Simulation summary

formula; symmetry; experimental value; theory; result
cesium indium tantalum selenide (Cs₄In₅TaSe₁₂); I-42m; -; the study of doping limits (r2SCAN, against HSE06's band edges); n-type doping limit below the conduction-band bottom 0.58 eV
tantalum molybdenum telluride (Ta₅MoTe₄); Cmmm; -; r2SCAN+rVV10; net magnetic moment 0.0 μB/atom
copper magnesium titanium oxide (Cu₂MgTiO₄); C2/m; -; DFT-HSE06; "computed least direct gap 2.27 eV; density 4.80 g/cm³; energy above competing phases 16 meV/atom"
V2Hg2C; P-3m1; -; DFT-r2SCAN; formation energy -0.3 eV/atom
Mg-Ta-Ru-Ir compound MgTaRuIr; F-43m; -; DFT-r2SCAN; "density 13.67 g/cm³; energy above competing phases -70 meV/atom; cohesive energy 6.41 eV/atom"
calcium lanthanum zirconium oxide (CaLa₂ZrO₆); P2₁; -; DFT-HSE06; computed least direct gap 6.04 eV
LiGeSeS; C2/m; -; r2SCAN+D4; net magnetic moment 0.0 μB/atom
cesium sodium antimonide (Cs₂NaSb); P6₃/mmc; -; HSE06+D3; formation energy -0.5 eV/atom
Pt-In-Sn compound PtInSn; P4/nmm; -; DFT-r2SCAN; formation energy -0.5 eV/atom
pyrochlore Y₂Ge₂O₇; -; Y2Ge2O7 (P41212): volume 13.02 Å³/atom (diffraction); DFT-PBEsol; volume 11 Å³/atom
praseodymium technetium oxide (Pr₂TcO₅); I4/m; -; DFT-r2SCAN; "density 6.54 g/cm³; energy above competing phases 3 meV/atom"
Cs₂AgH₂I₂F₃; C2; -; r2SCAN+rVV10; "density 4.54 g/cm³; energy above competing phases 18 meV/atom; cohesive energy 3.24 eV/atom"